DFT results

With r2SCAN+U, we obtain for Mn3Sn(PO4)4 [Pm] a largest atomic moment of 4.04 μB, a magnetisation of 0.00 T and a lead of parallel spins over the best other order of -3 meV per magnetic atom. Calculations on ZnTi2VN2 [P63/mmc] with r2SCAN meta-GGA yield a largest atomic moment of 1.25 μB, a magnetisation of 0.00 T, a size of the spin polarisation at Fermi level of 0.00 % and a lead of parallel spins over the best other order of -83 meV per magnetic atom. With r2SCAN meta-GGA, we obtain for Fe3Co4Si [R-3m] a largest atomic moment of 3.16 μB, a magnetisation of 2.03 T, a size of the spin polarisation at Fermi level of 18 % and a lead of parallel spins over the best other order of 84 meV per magnetic atom. With r2SCAN+U, we obtain for KV(HPO4)(PO4) [Pc] (remark: the magnetic order is undecided) a largest atomic moment of 0.78 μB, a magnetisation of 0.07 T and a lead of parallel spins over the best other order of 0.0 meV per magnetic atom. Calculations on MnFeSn4 [I422] with r2SCAN+rVV10 yield a largest atomic moment of 3.36 μB, a magnetisation of 0.00 T, a size of the spin polarisation at Fermi level of 0.00 % and a lead of parallel spins over the best other order of -56 meV per magnetic atom. With r2SCAN meta-GGA, we obtain for V12CoGa3 [Pmmm] a largest atomic moment of 0.61 μB, a magnetisation of 0.00 T, a size of the spin polarisation at Fermi level of 0.00 % and a lead of parallel spins over the best other order of -5 meV per magnetic atom. Calculations on Heusler Co2NbAl [Fm-3m] with r2SCAN meta-GGA yield a largest atomic moment of 1.20 μB, a magnetisation of 0.45 T, a size of the spin polarisation at Fermi level of 100 % and a lead of parallel spins over the best other order of 125 meV per magnetic atom. Experiment gives Co2NbAl (Fm-3m) an ordered moment of 0.67 μB (for Co) and a saturation moment per atom of 0.3375 μB. Calculations on Ba6Ni25S27 [Pm-3m] with r2SCAN meta-GGA (remark: the magnetic order is undecided) yield a largest atomic moment of 0.95 μB, a magnetisation of 0.01 T, a size of the spin polarisation at Fermi level of 1 % and a lead of parallel spins over the best other order of -4 meV per magnetic atom. With r2SCAN meta-GGA, we obtain for LiAg6F12 [P-1] a largest atomic moment of 0.54 μB, a magnetisation of 0.13 T and a lead of parallel spins over the best other order of -6 meV per magnetic atom. Calculations on Y5Hg2Te2 [Cmce] with r2SCAN+rVV10 yield a largest atomic moment of 0.09 μB, a magnetisation of 0.05 T, a size of the spin polarisation at Fermi level of 70 % and a lead of parallel spins over the best other order of 7 meV per magnetic atom. With r2SCAN+U+rVV10, we obtain for Li8Fe4O11 [P1] a largest atomic moment of 3.93 μB, a magnetisation of 0.00 T and a lead of parallel spins over the best other order of -22 meV per magnetic atom. With r2SCAN+U, we obtain for lepidocrocite (FeO(OH)) [Cmc2_1] a largest atomic moment of 3.97 μB, a magnetisation of 0.00 T and a lead of parallel spins over the best other order of -105 meV per magnetic atom. Experimentally, FeO(OH) (goethite, Pnma) has an ordered moment of 3.8 μB (for Fe). Experimentally, FeO(OH) (α, goethite, Pnma) has a saturation magnetisation of 0.0025 T (298 K, approximate, weak ferromagnetism of antiferromagnet). With r2SCAN+rVV10, we obtain for MgNiBr4 [R-3m] (remark: the magnetic order is undecided) a largest atomic moment of 1.55 μB, a magnetisation of 0.16 T and a lead of parallel spins over the best other order of 0.0 meV per magnetic atom. Calculations on Lu2MnCo2 [Immm] with r2SCAN meta-GGA yield a largest atomic moment of 3.55 μB, a magnetisation of 0.00 T, a size of the spin polarisation at Fermi level of 0.00 % and a lead of parallel spins over the best other order of -23 meV per magnetic atom. Calculations on Ni7Cu5 [Pmm2] with r2SCAN meta-GGA (remark: the magnetic order is undecided) yield a largest atomic moment of 0.72 μB, a magnetisation of 0.00 T, a size of the spin polarisation at Fermi level of 0.00 % and a lead of parallel spins over the best other order of -1 meV per magnetic atom. With PBE0, we obtain for Cu3V2O8 [P-1] (remark: the magnetic order is undecided) a largest atomic moment of 0.75 μB and a magnetisation of 0.00 T. Calculations on GdFeO3-type TbVO3 with r2SCAN+U (remark: 4f moments left out) yield a largest atomic moment of 1.48 μB, a magnetisation of 0.00 T and a lead of parallel spins over the best other order of -9 meV per magnetic atom. Measurements on it find an ordered moment of 7.89 μB (single crystal, for Tb, 9.5 K, single-crystal neutron diffraction). With r2SCAN+U, we obtain for Ba2Fe3F10 [P21/c] a largest atomic moment of 3.45 μB, a magnetisation of 0.00 T and a lead of parallel spins over the best other order of -11 meV per magnetic atom. With r2SCAN meta-GGA, we obtain for Co3Zn5 [Cmmm] a largest atomic moment of 1.66 μB, a magnetisation of 0.53 T, a size of the spin polarisation at Fermi level of 1 % and a lead of parallel spins over the best other order of 5 meV per magnetic atom. With r2SCAN meta-GGA, we obtain for Ba3Ti3O8 [Cmcm] a largest atomic moment of 0.47 μB, a magnetisation of 0.11 T and a size of the spin polarisation at Fermi level of 81 %. Calculations on ZrFe4Si2 [Pnnm] with r2SCAN meta-GGA yield a largest atomic moment of 2.58 μB, a magnetisation of 1.15 T, a size of the spin polarisation at Fermi level of 4 % and a lead of parallel spins over the best other order of 4 meV per magnetic atom. With r2SCAN+U+rVV10, we obtain for Ca2V3O8 [C2/m] (remark: the magnetic order is undecided) a largest atomic moment of 0.81 μB, a magnetisation of 0.23 T and a lead of parallel spins over the best other order of 0.0 meV per magnetic atom. Calculations on V2Ru3Si [Cmmm] with r2SCAN meta-GGA yield a largest atomic moment of 1.08 μB, a magnetisation of 0.25 T, a size of the spin polarisation at Fermi level of 59 % and a lead of parallel spins over the best other order of 11 meV per magnetic atom. Calculations on Ni14GaSi [P4/mmm] with r2SCAN meta-GGA yield a largest atomic moment of 0.91 μB, a magnetisation of 0.55 T, a size of the spin polarisation at Fermi level of 75 % and a lead of parallel spins over the best other order of 55 meV per magnetic atom. With r2SCAN meta-GGA, we obtain for VSCl [C2/m] a largest atomic moment of 1.72 μB, a magnetisation of 0.37 T and a lead of parallel spins over the best other order of 1 meV per magnetic atom. Calculations on YNi3 [R-3m] with r2SCAN meta-GGA yield a largest atomic moment of 0.38 μB, a magnetisation of 0.14 T, a size of the spin polarisation at Fermi level of 36 % and a lead of parallel spins over the best other order of 4 meV per magnetic atom. In experiments on it, the ordered moment is 0.065 μB (for Ni, neutron diffraction) and the saturation moment per atom is 0.04 μB. Calculations on LiMgPdSn-type VFeCoAl with r2SCAN meta-GGA yield a largest atomic moment of 1.51 μB, a magnetisation of 0.00 T and a size of the spin polarisation at Fermi level of 0.00 %. Calculations on TbFe4Al8 [I4/mmm] with r2SCAN meta-GGA (remark: 4f moments left out) yield a largest atomic moment of 2.01 μB, a magnetisation of 0.43 T, a size of the spin polarisation at Fermi level of 45 % and a lead of parallel spins over the best other order of 8 meV per magnetic atom. Calculations on LiMoN2 [R3m] with r2SCAN meta-GGA (remark: the magnetic order is undecided) yield a largest atomic moment of 0.12 μB, a magnetisation of 0.09 T, a size of the spin polarisation at Fermi level of 32 % and a lead of parallel spins over the best other order of 2 meV per magnetic atom. With r2SCAN+U, we obtain for Ni4Ta2O9 [P-3c1] a largest atomic moment of 1.70 μB, a magnetisation of 0.00 T and a lead of parallel spins over the best other order of -7 meV per magnetic atom. Calculations on Co2Mn3O8 [Pmn21] with r2SCAN meta-GGA yield a largest atomic moment of 2.49 μB, a magnetisation of 0.27 T and a lead of parallel spins over the best other order of -93 meV per magnetic atom. Calculations on Ba3VO6 [Cmc2_1] with r2SCAN meta-GGA (remark: the magnetic order is undecided) yield a largest atomic moment of 0.51 μB, a magnetisation of 0.06 T and a lead of parallel spins over the best other order of 1 meV per magnetic atom.